When AlGaAsSb [Pmm2] is calculated with PBE+D3, the volume per atom is 26 Å^3/atom.
We ran GGA-PBEsol on Sn$_{2}$Cu$_{3}$Ag$_{3}$ [Pmm2] and found that its a-axis lattice constant is 4.490 Å, its lattice constant b is 5.801 Å, its length of lattice vector c is 4.957 Å, its density ρ is 9.667 g/cc, its avg. NN distance r$_{NN}$ is 2.732 Å and its minimum distance from Cu to its nearest neighbors is 2.690 Å.
When MoWSe$_{3}$Te [P3m1] (-0.8% uniaxial deformation along [0001]) is calculated with PBE+D3(BJ), the calculated electronic band gap is 0.6 eV.
When Co$_{3}$Fe$_{3}$Si$_{2}$ [R3m] (under biaxial strain of -1.5% in the (0001) plane) is calculated with GGA-PBEsol, the magnetic moment per atom is 1.3 μB per atom. In the lab, unstrained Fe1.5Co1.5Si (alloy, Fm-3m) shows a saturation moment per atom of 1.405 μB (1.8 K, SQUID magnetometry).
When Cu$_{2}$Ag$_{2}$OS [Cmm2] (under uniaxial strain of -3% in the [100] direction, other dimensions fixed) is calculated with GGA-PBE, the avg. NN distance r$_{NN}$ is 1.976 Å, the minimum distance from S to its nearest neighbors is 2.105 Å and the maximum first-shell bond length around sulfur is 2.336 Å.
When Al$_{5}$Ta [R-3c] is calculated with GGA-PBEsol, the DOS near E$_{F}$ (about ±0.4 eV) is 0.276 states/eV per atom.
When Sn2GeTe3 [P-3m1] (-1% biaxial strain in the (0001) plane) is calculated with GGA-PBEsol, the a-axis lattice constant is 4.278 Å, the length of lattice vector c is 10.96 Å, the density ρ is 6.625 g/cc, the avg. NN distance r$_{NN}$ is 3.046 Å, the minimum distance from Te to its nearest neighbors is 2.969 Å and the maximum first-shell bond length around tellurium is 3.129 Å.
When Hf$_{2}$LuNaO$_{6}$ [Pmm2] is calculated with GGA-PBE (remark: doubtful), the directionally averaged hole effective mass (harmonic mean) is 1.619 m_e.
We ran GGA-PBE on Hf$_{2}$SrBaO$_{6}$ [P4/mmm] (biaxially strained by +2% in the (001) plane, cell otherwise fixed) and found that its strain-induced change in total energy is 13.08 meV atom⁻¹ and its mean in-plane stress (negative in compression) is 7.183 GPa.
We ran MACE-MPA-0 (machine-learned potential) on In2GaP2As [P3m1] and found that its E$_{form}$ is -0.3 eV per atom.
When orthorhombic silicon diselenide [Ibam] (under biaxial strain of +1.5% in the (100) plane) is calculated with HSE06@PBE, the calculated electronic band gap is 2.6 eV. Measurements on unstrained SiSe2 (phase not stated) find a band gap of 2.4 eV.
When SnCSi6 [R3m] is calculated with LDA, the DOS near E$_{F}$ (about ±0.2 eV) is 0.102 states/eV per atom.